Simulation summary

Formula & Symmetry & System & Functional & Remark & Computed bandgap energy [eV] & observed \\
\hline
NaLiAs2Se4 & Cm & -1% uniaxial strain along [010] & HSE06 & - & 0.9 & - \\
Pb2SSe & - & two-dimensional structure, uniaxially strained in-plane by +1%, normal to a shortest lattice vector & HSE06@PBE & - & 1.8 & - \\
GeLi2S4Sr & #121 & biaxial ε_∥ = -0.8%, (001) plane & LDA & - & 1.9 & unstrained GeLi2S4Sr (tetragonal, I-42m): band gap = 3.75 eV \\
Se & #152 & biaxial ε_∥ = -1%, (0001) plane & PBE+D3(BJ) & - & 0.4 & unstrained Se (hexagonal selenium, P3121): band gap = 1.8 eV (quoted experimental value) \\
Co3NiSi8 & #65 & - & r2SCAN+rVV10 & - & 0.0 & - \\
CdTe2Zn & #166 & - & rSCAN & - & 0.0 & - \\
P2SZr2 & #194 & - & BLYP & - & 0.0 & - \\
GaLiSSe & #187 & in the unit cell of InGaSSe & PBE+D3(BJ) & - & 0.0 & - \\
6H-CSi & #186 & biaxial ε_∥ = -0.8%, (0001) plane & HSE06 & - & 2.9 & unstrained CSi (6H, P63mc): band gap = 3.03 eV (0 K, indirect) \\
HfO3Sn & #87 & - & r2SCAN+rVV10 & - & 1.8 & - \\
O5Ta2 & #59 & biaxial ε_∥ = +2.25%, (001) plane & LDA & - & 2.0 & unstrained O5Ta2 (phase not stated): band gap = 3.9 eV \\
S4TiZr & #164 & (0001) biaxial strain, ε_∥ = +2.4%, ε_⊥ = 0 & PW91 & - & 0.3 & - \\
Mg4N4V & #215 & biaxial ε_∥ = -2.4%, (110) plane & PBEsol & - & 0.0 & - \\
LaCuS2 & P21/c & at 16 GPa & B3LYP & - & 2.3 & - \\
Ga4SeTe3 & #156 & +2% strain applied along the [0001] axis & PBE+D3(BJ) & - & 0.4 & - \\
As3Mg2Tl3 & #99 & - & r2SCAN+rVV10 & - & 0.0 & - \\
hexagonal InGaO3 & P63/mmc & -4.5% biaxial strain in the (11-20) plane, other dimensions held & GLLB-SC & - & 4.7 & unstrained InGaO3 (β-Ga2O3 type, C2/m): band gap = 3.3 eV (approximate) \\
AgCuIn5Sn & #99 & pressure: 1.5 GPa & r2SCAN & - & 0.0 & - \\
O8TiZr3 & #121 & biaxial ε_∥ = +0.75%, (001) plane & PBE & - & 3.4 & - \\
MnPS3 & #12 & - & rVV10 & not the ground state & 0.0 & band gap = 3.0 eV (monoclinic) \\
Cl4N4Ta4W & #156 & pressure: 6 GPa & rev-vdW-DF2 & - & 0.0 & - \\
Ca3PSb & #25 & biaxial ε_∥ = -2.25%, (010) plane & HSE06@PBE & - & 0.8 & - \\
Te2W & - & two-dimensional structure, in-plane ε_xx = ε_yy = +3% & WC & - & 0.9 & - \\
GeSiO4 & C2 & at 12 GPa & HSE06@PBE & - & 6.1 & - \\